First-principles data

CeZnIn in P6₃/mmc, #194, +2.25% equibiaxial strain in (11-20), other strain components zero by r²SCAN (remark: doubtful: it relaxed to a cell whose proportions differ from the given one's by over 8%) => net magnetization 0.41 μ_B/atom
Na2CuF4 in P21/c, +2.4% biaxial strain in the (010) plane by vdW-DF => net magnetization 0.14 μ_B/atom
ScFe6Ge4 in R-3m, spins 120° order by GGA-PBEsol => net magnetization 0.00 μ_B/atom
UIrAl in P-62m, #189 by GGA-PBEsol => net magnetization 0.52 μ_B/atom; vs observed: net moment = 0.32 μB/atom (at a low temperature, by magnetisation measurements, on a single crystal)